Calculated properties

DFT-HSE06 run on body-centered orthorhombic beryllium dihydride finished: formation energy per atom = -0.1 eV atom⁻¹ [measured: BeH2 (phase not stated): formation enthalpy = -19.3 kJ/mol]
DFT-PBEsol run on C15 HoPt₂ finished: formation energy per atom = -1.1 eV atom⁻¹
r2SCAN+D4 run on spinel Tm₂CdS₄ finished: formation energy per atom = -2.0 eV atom⁻¹
r2SCAN+rVV10 run on strontium monoaluminate [P2₁] finished: formation energy per atom = -3.4 eV atom⁻¹ [measured: formation enthalpy = -2325 kJ/mol (298 K, Barin's thermochemical tables)]
MS2 run on tetragonal scheelite bismuth orthovanadate [I4₁/a] finished: formation energy per atom = -2.0 eV atom⁻¹
vdW-DF-cx run on antifluorite diberyllium carbide finished: formation energy per atom = -0.3 eV atom⁻¹ [measured: formation enthalpy = -117 kJ/mol (298 K, solution calorimetry in hydrochloric acid)]
DFT-PBEsol run on gadolinium monosilicide [Pnma] finished: formation energy per atom = -0.9 eV atom⁻¹
DFT-PBE run on perovskite KNiF3 [Pm-3m] finished: formation energy per atom = -2.2 eV atom⁻¹